Simulation summary

trigonal ordered Cs$_{3}$TeSe$_{0.5}$S$_{0.5}$ [#143], using the Fr$_{6}$Te$_{2}$SeS cell parameters by optB86b-vdW → calculated band gap 1.6 eV
hexagonal ordered Mg$_{2}$PdSn$_{0.5}$Ge$_{0.5}$ [#187] by DFT-LDA → calculated band gap 0.0 eV
orthorhombic dicalcium stannate [#64] by GGA-PBEsol → calculated band gap 3.1 eV; vs lab value: Ca2SnO4 (Pbam): band gap 5.05 eV
Pd2InSn [P4/mmm], on the lattice of Pd2InAl by HSE → calculated band gap 0.0 eV
Sc2MoAl2Ga [C2/m], +5.4% shear strain between [010] and [100] by GGA-PBEsol → calculated band gap 0.0 eV
rhombohedral Ag2 Cd1 Cl6 Ge1 [#146] by evGW0@r2SCAN → calculated band gap 4.4 eV
tetragonal Cu1 V3 Zn1 [#107] by DFT-LDA → calculated band gap 0.0 eV
Sc2V2O7 [C2/m] by HISS → calculated band gap 1.6 eV
tetragonal Al1 Zr2 [#140] by DFT-LDA → calculated band gap 0.0 eV; vs lab value: Al1 Zr2 (phase not stated): band gap 0 eV (metallic, no gap)
orthorhombic calcium hafnium oxide [#63] by GGA-PBEsol → calculated band gap 3.0 eV
hexagonal Al3 Hf4 [#191] by r2SCAN+rVV10 → calculated band gap 0.0 eV
Ti3Au [I4/mmm] by HISS → calculated band gap 0.0 eV; vs lab value: Ti3Au (A15, Pm-3n): band gap 0 eV (a metal, no gap)
YTiSi [P4/nmm] by r²SCAN → calculated band gap 0.0 eV
tetragonal Al1 C1 Nb1 Sc2 [#123], using the Sc$_{2}$ZrAlC cell parameters by HSE → calculated band gap 0.0 eV
monoclinic elemental nitrogen [#15], +1% strain applied along the [001] axis by revPBE0 → calculated band gap 10.4 eV; vs lab value: N2 (Pa-3): optical gap 8.5 eV (film, 6 K, VUV absorption)
orthorhombic Bi4 La3 Y1 [#65], under +2.25% shear between [100] and [001] by BEEF-vdW → calculated band gap 0.0 eV
monoclinic Ba3 Hf1 P6 Ti2 [#12] by HSEsol+SOC → calculated band gap 0.0 eV
orthorhombic As4 B4 Ga1 Sb1 [#44] by HSE → calculated band gap 0.7 eV
SnGe2SiS8 [P-4] by sX-LDA → calculated band gap 3.0 eV
AlBN2 [Pm], +3.6% biaxial strain in the (100) plane, other dimensions held by HSE → calculated band gap 2.7 eV
tetragonal Au1 Ba2 Na1 O4 [#123] by CAM-B3LYP → calculated band gap 6.0 eV
TiIrCoIn [F-43m], on the lattice of ScIrCoIn by GGA-PBEsol → calculated band gap 0.0 eV
orthorhombic ordered Ga$_{0.25}$Al$_{0.75}$As$_{0.25}$Sb$_{0.75}$ [#38], pressurized to 1 GPa by N12 → calculated band gap 0.0 eV
delta-hafnium mononitride, -1.2% strain applied along the [111] axis by r²SCAN → calculated band gap 0.0 eV; vs lab value: unstrained HfN (Fm-3m): band gap 0 eV (a metal, no gap)
orthorhombic Nb1 Ni2 [#71], +3.6% (001) biaxial strain, out-of-plane dimension fixed by HSE → calculated band gap 0.0 eV
trigonal ordered Sr$_{0.5}$Ca$_{0.5}$SO$_{4}$ [#164] by PBEsol+D3(BJ) → calculated band gap 5.3 eV
Cu2HgSnS2Se2 [Fmm2] by DFT-LDA → calculated band gap 0.0 eV
monoclinic ordered Al$_{0.5}$In$_{1.5}$SSe$_{2}$ [#8], using the AlGa$_{3}$S$_{2}$Se$_{4}$ cell parameters by DD-r2SCANH+SOC → calculated band gap 2.8 eV
YAgO2 [P63/mmc] by MS-PBEl → calculated band gap 2.7 eV
tetragonal Al6 Cu1 Ir1 [#123] by OFR2 → calculated band gap 0.0 eV
trigonal Br6 Na2 Th1 [#162] by DFT-LDA → calculated band gap 4.0 eV
copper, +1.5% (110) biaxial strain, out-of-plane dimension fixed by HSE → calculated band gap 0.0 eV; vs lab value: unstrained Cu (Fm-3m): band gap 0 eV (a metal, no gap)